Calculations on Ba3Mn2O9Ru (R3m, no. 160) with DFT-PBEsol yield an electronic density of states near the Fermi level (within about 0.4 eV) of 0.301 states/eV per atom, a degree of spin polarisation around E_F of -64.15 % and a maximum local spin moment of 2.245 μB.

With WC, we obtain for Al3AsSb2 (Imm2, no. 44) a calculated electronic band gap of 0.96 eV.

Calculations on ScCrC2 (Cmcm) with DFT-PBE yield a mean atomic volume of 10.3 Å³/atom.

With PBE+D3(BJ), we obtain for CdHgI4 (P-4m2) (-2.25% biaxial strain in the (001) plane) (remark: without LO-TO splitting) a top zone-centre optical mode of 167 cm⁻¹.

With EAM (force field), we obtain for CoMg2 (P6222, no. 180) (remark: doubtful: it relaxed to a cell whose proportions differ from the given one's by over 8%) a G_H of 19.55 GPa, a Young's modulus (Voigt–Reuss–Hill average) of 53.40 GPa, an elastic stiffness c11 of 96.07 GPa, an elastic stiffness c12 of 50.73 GPa, an elastic stiffness c13 of 52.16 GPa and an elastic stiffness c33 of 95.16 GPa.

Calculations on 1T-tin diselenide (P-3m1, no. 164) (+1.5% strain applied along the [11-20] axis) with PET-OMat-S+D3(BJ) (machine-learned potential) yield a mean atomic volume of 25.3 Å³/atom. When unstrained SnSe2 (P-3m1) is measured, the volume is 25.74 Å³/atom (diffraction).

Calculations on PtSe4Ti (P2/m, no. 10) with rVV10 yield a mean Ti-site bond distance (CN = 6) of 2.604 angstrom.

With hybrid DFT (HSE06), we obtain for a free-standing 2D crystal of BrINi a maximum local spin moment of 1.510 μB.